DFT-PBEsol predicts that GeTiO4 [I41md] has a calculated band gap of 1.13 eV.

rev-vdW-DF2 gives GaAlB2N4 [P3m1] (at 4 GPa) a calculated band gap of 1.10 eV.

RPBE gives C1 Ge1 Si1 Sn1 [Pmm2, #25] a calculated band gap of 0.00 eV.

DFT (r2SCAN) predicts that F1 Mg2 Mo1 P2 [P6̄m2, #187] has a calculated band gap of 0.00 eV.

DFT (LDA) gives WMoO6 [Imma] (+1% biaxial strain in the (100) plane, other dimensions held) a calculated band gap of 0.00 eV.

DFT-PBE gives Fe2 Mn1 [I4/mmm, #139] (remark: doubtful) a calculated band gap of 0.00 eV.

HSE06@PBE predicts that Ge1 N2 O1 Si1 [Cm, #8] (+3% (001) biaxial strain, out-of-plane dimension fixed) has a calculated band gap of 4.92 eV.

hybrid DFT (HSE06) predicts that Nb1 O6 Pb2 Sc1 [Pmm2, #25] (-3% (010) biaxial strain) has a calculated band gap of 3.33 eV. Measurements on unstrained Nb1 O6 Pb2 Sc1 (alloy, Pm-3m) find a band gap of 3.2 eV (optical absorption edge).